Computed values

With r2SCAN, we obtain for neutral Sc_Ag (next to 5 Ag, 3 Sc and 2 Y) in Ag₄ScY (Cmmm) (36-atom cell, from the pure elements) a defect formation enthalpy ΔHf of 1.19 eV.

Calculations on As₃SnZn₂ (Cc) with PBEsol yield a softest optical mode frequency at q = 0 (negative if unstable) of 47.36 cm^-1.

Calculations on alumina (P6₃/mmc) with r²SCAN+D3(BJ) yield a cell volume per atom of 9.0 Å3/atom. In experiments on Al2O3 (R-3c), the volume is 8.48 Å³/atom (diffraction).

With HSEsol+SOC, we obtain for Sb₂SnSr₂(100) (P4/mbm) (12.3 Å film) a work function Φ of 2.96 eV.

Calculations on Pb_Sb (site 1 of 3) in Au₅Sb₃ (Pmm2) (1 in 12) with vdW-DF3-opt2 (remark: doubtful: it includes the strain energy of another functional's geometry) yield an energy of substitution of 0.10 eV.

Calculations on the (100) surface of CdVO3 (Pnma) (14.3 Å film) with r²SCAN+D3(BJ) yield an electron affinity χ of 3.50 eV.

Calculations on a (110)-oriented film of Cu₄Ni (about 8 Å thick ({210} on the underlying cubic axes), with Ir for the outermost Cu) with HSE06 yield a theoretical bandgap energy of 0.00 eV.

With r2SCAN, we obtain for Co2GaSn3 (Fmm2) a ρ_calc of 8.837 g/cc, a mean nearest-neighbour (NN) spacing of 2.653 Å, a lattice parameter along the a axis of 5.299 Å, a b-axis lattice constant of 8.796 Å, a c of 8.768 Å and an avg. distance from Sn to its 15 NNs of 3.081 Å.

Calculations on IrNi₂Zn₃Zr₃(10-10) (P-62m) (12.2 Å film) with LDA yield a mean density of states in a window of roughly ±0.2 eV centred on EF of 0.814 states/eV per atom.

With r2SCAN, we obtain for zinc on the boron site in LiBC4N4 (P-43m) (sublattice concentration 1/4) a net spin magnetic moment per cell of 1 μB and a largest local magnetic moment (spin contribution) of 0.108 μB.

With SOGGA, we obtain for ClCsO₂(100) (Cmcm) (16.2 Å film) (remark: doubtful: it includes the strain energy of another functional's geometry) an E_surf of 0.19 J/m2.

With PBEsol, we obtain for the (100) surface of PtSiS (Pca21) (5.8 Å film) a mean nearest-neighbour (NN) spacing of 2.227 Å, a slab thickness d between the centres of the outermost atoms of 4.134 Å and a min. internuclear distance of 2.167 Å.

With SevenNet-0 (machine-learned potential), we obtain for Cu₂Fe₄Sc₅Zr (I4/mmm) a highest phonon frequency at q = 0 for the cell used in the calculation of 232.8 cm^-1 and a ΔH_mix relative to Sc₃Fe₂Cu (P4/mmm) and Zr₃Fe₂Cu (P4/mmm) of -42.57 meV/atom.

With HSE06, we obtain for GeO₁₄Sc₄Si₃ (R-3m) a median optical excitation energy of 11.29 eV.

Calculations on neutral V_Sc in AgScTe₂ (R3m) (28-atom cell, from the pure elements) with SevenNet-0 (machine-learned potential) yield a defect formation enthalpy ΔHf of 3.83 eV.

Calculations on PtRh₂S₄ (I4₁/amd) with r2SCAN yield a lattice parameter along the a axis of 6.977 Å and a c of 9.865 Å.

With PBEsol+D3(BJ), we obtain for cesium selenide(010) (Fdd2) (14.4 Å film) an E_vac − E_VBM of 2.52 eV.

Calculations on Ag substituting for Zn (site 1 of 2) in Sr2Zn2As3 (C2/m) (1 in 12) with SG4 (remark: doubtful: it includes the strain energy of another functional's geometry) yield an energy of substitution of 0.52 eV.

Calculations on As₃GaIn₂(110) (C222₁) (11.3 Å film) with HSEsol yield a theoretical bandgap energy of 1.23 eV.

With r²SCAN+rVV10, we obtain for Al substituting for Bi (site 2 of 2) in Bi3Se4 (R-3m) (1 in 12) (remark: doubtful: it includes the strain energy of another functional's geometry) an energy of substitution of -0.41 eV.

Calculations on Zr_Y (10-fold site) in Ge₆NiY₂ (Pm) (1 in 8) with HSE06 yield an energy of substitution of 0.52 eV.

With PET-OMat-S (machine-learned potential), we obtain for Al₅Mn (P6₃22) a C44 of 65.05 GPa, a ν (Hill average) of 0.232, a longitudinal wave velocity of the polycrystalline aggregate of 7.107 km/s, a vt (polycrystal) of 4.198 km/s and an elastic Debye temperature θD of 569.0 K.

Calculations on BN₂Sc(11-20) (P3m1) (9.1 Å film) with LDA (remark: doubtful: it includes the strain energy of another functional's geometry) yield an E_surf of -1.64 J/m2.

With OFR2, we obtain for Ag₂Al₈Cu₃(110) (Cmmm) (13.7 Å film) a work function Φ of 4.28 eV.

Calculations on an atomically thin sheet of Cl₂PtTe with r²SCAN+D3(BJ)-ATM yield an E_vac − E_VBM of 7.13 eV.

With PBEsol+SOC, we obtain for Lu substituting for Ca in CaWO4 (C2/c) (1 in 4) a net spin magnetic moment per cell of 0.961 μB and a largest orbital moment magnitude on any atom of 0.005 μB.

Calculations on Al substituting for Nb in NbIr (P4/mmm) (6.25% Al) with r2SCAN yield a mean density of states in a window of roughly ±0.4 eV centred on EF of 0.760 states/eV per atom.

With r2SCAN, we obtain for neutral Cu_Pd in CuIn₄Pd₂ (R-3m) (28-atom cell) a mean outward relaxation of the nearest neighbours around the defect of -0.033 Å and a maximum displacement of a host atom from its unrelaxed position of 0.059 Å.

Calculations on a neutral Al vacancy in AuAlS2 (P2/c) (32-atom cell) with HSE06 (remark: doubtful: the moment doesn't fit the electron count, so bands are partly filled on this k-mesh) yield a theoretical largest Eg near the Fermi energy of 1.262 eV, a theoretical energy separation between the highest filled and lowest empty states of 0.000 eV, a net spin magnetic moment per cell of 2 μB and a largest local magnetic moment (spin contribution) of 0.359 μB.

With r²SCANh, we obtain for Ag_Ta in Ba₂LaO₆Ta (C2/m) (1 in 4) a theoretical largest Eg near the Fermi energy of 2.284 eV and a theoretical energy separation between the highest filled and lowest empty states of 1.679 eV.

With r2SCAN, we obtain for CaMg₅Sn₆ (C2/m) a theoretical bandgap energy of 0.00 eV.

Calculations on BaCuZn₂(11-20) (R-3m) (4.3 Å film) with HSE06 (remark: doubtful: it includes the strain energy of another functional's geometry) yield an E_surf of 0.67 J/m2.